Simulation summary

[DFT (PBEsol)] RbKScF5 (Pmmm): minimum optical phonon frequency ω_min at the Γ point (imaginary modes negative) = -33.84 cm⁻¹, ⟨ε_∞⟩ = 2.001, directionally averaged long-wavelength refractive index = 1.415
[DFT (PBEsol)] NaLiZrSe3 (No. 12), -0.8% (001) biaxial strain: V/N = 21.5 Å3/atom
[DFT (LDA)] Ni4Sn5Ge3 (No. 215), under uniaxial strain of +2.4% in the [001] direction: V/N = 17.8 Å3/atom
[PET-OMat-S+D3(BJ) (machine-learned potential)] elemental sulfur (S) (No. 154), [1-100], [11-20] shear strain component = +2.4% (remark: without LO-TO splitting): maximum zone-center phonon frequency (no LO-TO splitting) = 493 cm⁻¹; vs observed: unstrained S (orthorhombic S8, Fddd): highest zone-centre phonon 470 cm⁻¹ (powder, Raman)
[HSE12] HfTaSi (Ima2) (remark: doubtful: it includes the strain energy of another functional's geometry): ΔE relative to P4/nmm = 17.17 meV/atom
[GAM] YNi4In (No. 216): electronic DOS in a window of about ±0.2 eV centered on the Fermi energy = 0.772 states/eV per atom
[r2SCAN+SOC] Sn2In2Te5 (No. 164) (remark: doubtful: it includes the strain energy of another functional's geometry): formation enthalpy = -0.31 eV per atom
[PBEsol+D3] GaPS2Se2 (No. 1) (remark: doubtful): hole eff. mass (directional harmonic avg.) = 0.740 mₑ
[BEEF-vdW] MgRu2ZnGa2 (No. 164): V/N = 14.9 Å3/atom
[evGW@r2SCAN] ZnS (P3m1), +1.6% biaxial strain in the (0001) plane: calculated band gap = 3.80 eV; vs observed: unstrained ZnS (phase not stated): band gap 3.6 eV (300 K)
[r2SCAN+SOC] TiTe3 (P21/m) (remark: doubtful: it includes the strain energy of another functional's geometry): formation enthalpy = -0.56 eV per atom
[DFT (r2SCAN)] PbSi4C2Ge3 (No. 44): density = 5.172 g/cm3, ⟨d_NN⟩ = 2.100 angstrom, a-axis lattice constant = 3.181 angstrom, unit-cell parameter b = 20.06 angstrom, unit cell dimension c = 5.650 angstrom, ⟨d_NN⟩ (Pb site, 2-fold coordination) = 2.734 angstrom
[AM05] W3Rh (Pm-3m): formation enthalpy = 0.14 eV per atom
[DFT (PBEsol)] BeOsGe (I4mm): polycrystalline shear modulus in the Voigt-Reuss-Hill approximation = 170.1 GPa, polycrystalline Young's modulus (Hill) = 409.2 GPa, C11 = 423.4 GPa, C12 = 128.1 GPa, C13 = 123.2 GPa
[DFT (r2SCAN)] MgAg2Zn (P4/mmm): c-axis resistivity–mean free path product = 9.569 10⁻¹⁶ Ω m²
[LAK] BaGaAlS4 (No. 125) (remark: doubtful: it includes the strain energy of another functional's geometry): formation enthalpy = -1.62 eV per atom
[DFT (PBEsol)] Cu5Sn (No. 12): V/N = 13.0 Å3/atom
[DFT (PBEsol)] Lu10CuAu (I4/mmm), +2.4% uniaxial strain along [001] (remark: without LO-TO splitting): maximum zone-center phonon frequency (no LO-TO splitting) = 120 cm⁻¹
[LAK] CsK2Tl3I6 (No. 8) (remark: doubtful: it includes the strain energy of another functional's geometry): E_mix (ref. KTlI2 and CsTlI2, both R3m) = 4.020 meV/atom
[revTPSS] tristrontium dinitride (Sr3N2) (No. 164): V/N = 25.1 Å3/atom
[WC] PtTe2 (P-3m1), +2.25% shear strain between [1-100] and [11-20]: calculated band gap = 0.00 eV; vs observed: PtTe2 (layered 1T, P-3m1): band gap 0.5 eV (monolayer, scanning tunneling spectroscopy)
[DFT (PBEsol)] Co3Si (P63/mmc), -2.4% uniaxial strain along [0001] (remark: without LO-TO splitting): maximum zone-center phonon frequency (no LO-TO splitting) = 408 cm⁻¹
[DFT (PBEsol)] BaTa2As2O11 (No. 166), +1.2% (11-20) biaxial strain: V/N = 15.7 Å3/atom
[hybrid DFT (HSE06)] Cs2InScS4 (No. 164): calculated band gap = 2.95 eV